First-principles data

compound, symmetry, system, theory, remark, top optical phonon [cm-1], measured
Mg2Cd4S3Se3, Cm, using the Mg2Pb4S3Se3 cell parameters, HSE06, without LO-TO splitting, 314, -
BaAlF6, Fm-3m, -, PBEsol, without LO-TO splitting, 568, -
RbAuS, Cmcm, -, PBEsol, without LO-TO splitting, 329, -
Al5P3As2, Imm2, -, r2SCAN, without LO-TO splitting, 447, -
RbKZn2P2, P-3m1, -, LDA, without LO-TO splitting, 346, -
KN3, R-3m, +2.25% shear strain between [1-100] and [11-20], r2SCAN+D3(BJ)-ATM, without LO-TO splitting, 2152, "unstrained KN3 (I4/mcm): highest zone-centre phonon = 2030 cm⁻¹ (powder, IR spectroscopy)"
Ta2NbSi3C6, P3m1, -, PBEsol, without LO-TO splitting, 776, -
NbCoPdSi2, I-4m2, -, PET-OMat-S (machine-learned potential), without LO-TO splitting, 531, -
GaAl2P3, Imm2, -, PET-OMAD-S (machine-learned potential), without LO-TO splitting, 433, -
SrPtWO6, P312, -, r2SCAN, without LO-TO splitting, 766, -
Zr2AgAl2, P4/mbm, -, PBEsol, without LO-TO splitting, 387, -
TaVNbRu, P4mm, using the TaVMoRu cell parameters, HSEsol, without LO-TO splitting, 321, -
Ba2Au, Cmce, -, r2SCAN, without LO-TO splitting, 86, -
InN, F-43m, -, AM05, without LO-TO splitting, 450, "InN (F-43m): highest zone-centre phonon = 457 cm⁻¹ (film, Raman scattering)"
scheelite-type BaMoO4, I41/a, +0.8% uniaxial strain along [100], PBEsol, without LO-TO splitting, 892, unstrained BaMoO4 (I41/a): highest zone-centre phonon = 892 cm⁻¹ (spontaneous Raman)
Ga3AlPN3, Pm, -, SevenNet-0 (machine-learned potential), without LO-TO splitting, 519, -
ICl, Cmcm, -, optB88-vdW, doubtful: it relaxed to a cell whose proportions differ from the given one's by over 8%; without LO-TO splitting, 233, -
Be2Sn2PAs3, C2, "+3% biaxial strain in the (001) plane, other dimensions held", PET-OMAD-S (machine-learned potential), without LO-TO splitting, 499, -
Rh3Ga2Al, P4/mmm, -, PBEsol, without LO-TO splitting, 350, -
La2Rh4NiPdB2, I4/mmm, -, PBEsol, without LO-TO splitting, 602, -
VIr2Zn, P4/mmm, (001) in-plane biaxial strain of +1%, HSE06, without LO-TO splitting, 299, -
Pb2SeTe, P4/nmm, (001) in-plane biaxial strain of +2.4%, HSE06, without LO-TO splitting, 127, -
Sn6STe5, P-3m1, (10-10) in-plane biaxial strain of -1.5%, PET-OMat-S (machine-learned potential), without LO-TO splitting, 182, -
Y4Sc2C3, C2/m, -, HSE06, without LO-TO splitting, 494, -